We ran r2SCAN meta-GGA on hexagonal zirconium ruthenium phosphide and found that its phonon cutoff frequency is 373 cm⁻¹, its phonon band center is 214 cm⁻¹, its Debye temperature θD from the average phonon frequency is 411 K, its widest phononic band gap is 30 cm⁻¹, its zero-point energy is 39.8 meV/atom and its cv at 298 K is 0.303 J/g·K. In the lab, it shows a Debye temperature of 345 K (calorimetric, low-temperature specific heat).
When Cd3ZnO4 (space group Pmn21) is calculated with r2SCAN meta-GGA (remark: may be too low, without LO-TO splitting), the phonon cutoff frequency is 526 cm⁻¹.
When In(SeO3)Cl (space group Pbca) is calculated with r²SCAN+rVV10, the phonon cutoff frequency is 892 cm⁻¹, the highest zone-centre LO frequency is 892 cm⁻¹, the phonon band center is 314 cm⁻¹, the Debye temperature θD from the average phonon frequency is 602 K, the widest phononic band gap is 86 cm⁻¹ and the zero-point energy is 58.3 meV/atom.
We ran r2SCAN meta-GGA on CoMnSiTi (space group F4̄3m) and found that its phonon cutoff frequency is 455 cm⁻¹, its highest zone-centre LO frequency is 431 cm⁻¹, its phonon band center is 286 cm⁻¹, its Debye temperature θD from the average phonon frequency is 549 K, its widest phononic band gap is 0 cm⁻¹ and its zero-point energy is 53.2 meV/atom.
When Co23B6 (space group Fm-3m) is calculated with r2SCAN meta-GGA, the phonon cutoff frequency is 582 cm⁻¹, the phonon band center is 274 cm⁻¹, the Debye temperature θD from the average phonon frequency is 526 K, the widest phononic band gap is 133 cm⁻¹, the zero-point energy is 51.0 meV/atom and the cv at 298 K is 0.432 J/g·K.
We ran r2SCAN meta-GGA on Ce₂N₂Se (space group P3̄m1) and found that its phonon cutoff frequency is 568 cm⁻¹, its highest zone-centre LO frequency is 566 cm⁻¹, its phonon band center is 243 cm⁻¹, its Debye temperature θD from the average phonon frequency is 466 K, its widest phononic band gap is 0 cm⁻¹ and its zero-point energy is 45.2 meV/atom.
We ran r²SCAN+rVV10 on CdCu₂In₂Se₅ (space group Cm) (remark: may be too low, without LO-TO splitting) and found that its phonon cutoff frequency is 231 cm⁻¹.
When C₃Cr₂Y₂ (space group C2/m) is calculated with r2SCAN meta-GGA, the phonon cutoff frequency is 703 cm⁻¹, the phonon band center is 343 cm⁻¹, the Debye temperature θD from the average phonon frequency is 657 K, the widest phononic band gap is 33 cm⁻¹, the zero-point energy is 63.7 meV/atom and the cv at 298 K is 0.428 J/g·K.
When Ca₃LaP₃ (space group P2₁3) is calculated with r2SCAN meta-GGA, the phonon cutoff frequency is 328 cm⁻¹, the highest zone-centre LO frequency is 328 cm⁻¹, the phonon band center is 180 cm⁻¹, the Debye temperature θD from the average phonon frequency is 346 K, the widest phononic band gap is 9 cm⁻¹ and the zero-point energy is 33.5 meV/atom.
We ran r2SCAN meta-GGA on LaNiP (space group P6₃/mmc) and found that its phonon cutoff frequency is 326 cm⁻¹, its phonon band center is 171 cm⁻¹, its Debye temperature θD from the average phonon frequency is 329 K, its widest phononic band gap is 34 cm⁻¹, its zero-point energy is 31.9 meV/atom and its cv at 298 K is 0.306 J/g·K.
When pseudowollastonite (calcium metasilicate) (space group C2/c) is calculated with r2SCAN meta-GGA, the phonon cutoff frequency is 1171 cm⁻¹, the phonon band center is 449 cm⁻¹, the Debye temperature θD from the average phonon frequency is 862 K, the widest phononic band gap is 173 cm⁻¹, the zero-point energy is 83.6 meV/atom and the cv at 298 K is 0.738 J/g·K. In experiments on CaSiO3 (wollastonite, P-1), the Debye temperature is 594 K (from elastic constants).
We ran r2SCAN meta-GGA on Ba₄Ir₃NbO₁₂ (space group R3̄m) (remark: may be too low, without LO-TO splitting) and found that its phonon cutoff frequency is 796 cm⁻¹.